When tetragonal CuIr3 (P4/mmm, tetragonal) is calculated with BEEF-vdW, the volume is 14.1 Å³/atom.

We ran PET-MAD-S 1.6 (machine-learned potential) on monoclinic Ba2N2Br (C2/c, monoclinic) (uniaxial strain ε = -1.6% along [100]) and found that its volume is 25.1 Å³/atom.

We ran MS0 on rhombohedral Mn2SrBa2O8 (R-3m, rhombohedral) and found that its volume is 15.3 Å³/atom.

We ran r2SCAN+D3(BJ) on orthorhombic InAl3O4Cl4 (Fmm2, orthorhombic) and found that its volume is 16.0 Å³/atom.

We ran r2SCAN+D3(BJ)-ATM on trigonal Bi2STeCl2 (P3m1, trigonal) and found that its volume is 30.8 Å³/atom.

When tetragonal GaTlLa4Mg2N2 (I4/mmm, tetragonal) is calculated with optPBE-vdW, the volume is 23.6 Å³/atom.

When orthorhombic CuS2 (Pnnm, orthorhombic) is calculated with PET-MAD-S 1.6 (machine-learned potential), the volume is 16.3 Å³/atom. As measured, CuS2 (P21) has a volume of 15.50 Å³/atom (293 K, diffraction).

When tetragonal Al3Cu2Ta (P4mm, tetragonal) is calculated with DFT-r2SCAN, the volume is 14.5 Å³/atom.

When cubic GaSc3O (Pm-3m, cubic) is calculated with r2SCAN+rVV10, the volume is 16.2 Å³/atom.

When rhombohedral AuMgSr2 (R3m, rhombohedral) is calculated with DFT-r2SCAN, the volume is 37.4 Å³/atom.

When PdNiSn4 (P4/mmm) is calculated with vdW-DF3-opt1, the volume is 21.2 Å³/atom.

We ran MS2 on trigonal RuW2Ta3 (P3m1, trigonal) and found that its volume is 16.1 Å³/atom.

We ran PET-OMat-S (machine-learned potential) on orthorhombic ordered Ga0.5Al0.5As (Pmn21, orthorhombic) and found that its volume is 23.7 Å³/atom.

When tetragonal NaCsTe (P4/nmm, tetragonal) is calculated with DFT-r2SCAN, the volume is 40.6 Å³/atom.

When orthorhombic BiNa2Cs (Pmmn, orthorhombic) (at 3 gigapascals) is calculated with r2SCAN+SOC, the volume is 30.2 Å³/atom.

When rhombohedral ZnCd2CaS4 (R3m, rhombohedral) is calculated with SCAN+rVV10 (remark: doubtful: the cell isn't fully relaxed), the volume is 24.8 Å³/atom.

When orthorhombic Nb (Cccm, orthorhombic) is calculated with SOGGA, the volume is 17.8 Å³/atom. In the lab, Nb (Im-3m) shows a volume of 17.98 Å³/atom (diffraction).

We ran DFT-r2SCAN on hexagonal Ga2Zr (P6/mmm, hexagonal) and found that its volume is 17.7 Å³/atom. Experimentally, Ga2Zr (Cmmm) has a volume of 17.69 Å³/atom (diffraction).

We ran SG4 on scheelite-type MoCaO4 (I41/a, tetragonal) and found that its volume is 12.9 Å³/atom. Experimentally, it has a volume of 12.99 Å³/atom (298 K, diffraction).

When monoclinic VScO4 (C2/m, monoclinic) is calculated with DFT-PBEsol, the volume is 12.5 Å³/atom. In the lab, VScO4 (I41/amd) shows a volume of 11.79 Å³/atom (296 K, diffraction).

When trigonal InLaCN2O2 (P3m1, trigonal) is calculated with vdW-DF3-opt1, the volume is 14.6 Å³/atom.

When Lu2Zr2S7 (Fd-3m) is calculated with DFT-r2SCAN, the volume is 23.0 Å³/atom.

When trigonal Ag2RbFrTe2 (P-3m1, trigonal) (at 1.5 gigapascals) is calculated with TPSS, the volume is 35.0 Å³/atom.

When orthorhombic BiInCdMg (Pmmm, orthorhombic) (uniaxial strain ε = -2.4% along [001]) is calculated with DFT (LDA), the volume is 23.9 Å³/atom.